Benchmark for defect chalcopyrite CdIn2Te4 (I-4)

### Density
| source | value | notes |
|---|---|---|
| measured | 5.8 g/cm³ | - |
| measured | 5.9 g/cm³ | defect chalcopyrite |
| measured | 5.88 g/cm³ | tetragonal |
| HSE06+D3 | 6.03 g/cm³ | calculated |
| DFT (r2SCAN) | 5.56 g/cm³ | calculated |
| rev-vdW-DF2 | 5.69 g/cm³ | calculated |
| r2SCAN+rVV10 | 5.73 g/cm³ | calculated |
| DFT (PBEsol) | 5.861 g/cm³ | calculated |
| HSEsol | 5.84 g/cm³ | calculated |
| hybrid DFT (HSE06) | 5.55 g/cm³ | calculated |
| DFT (PBE) | 5.431 g/cm³ | calculated |
| DFT-LDA | 6.063 g/cm³ | calculated |

### Lattice constant a
| source | value | notes |
|---|---|---|
| measured | 6.205 Å | X-ray diffraction |
| DFT (r2SCAN) | 6.361 Å | calculated |
| vdW-DF-cx | 6.259 Å | calculated |
| rVV10 | 6.364 Å | calculated |
| BLYP | 6.614 Å | calculated |
| DFT-LDA | 6.152 Å | calculated |
| hybrid DFT (HSE06) | 6.364 Å | calculated |
| DFT (PBE) | 6.407 Å | calculated |
| revTPSS | 6.317 Å | calculated |
| DFT (PBEsol) | 6.234 Å | calculated |
| vdW-DF3-opt2 | 6.279 Å | calculated |
| B3LYP | 6.53 Å | calculated |
| optB86b-vdW | 6.287 Å | calculated |
| BEEF-vdW | 6.452 Å | calculated |
| PBE0 | 6.367 Å | calculated |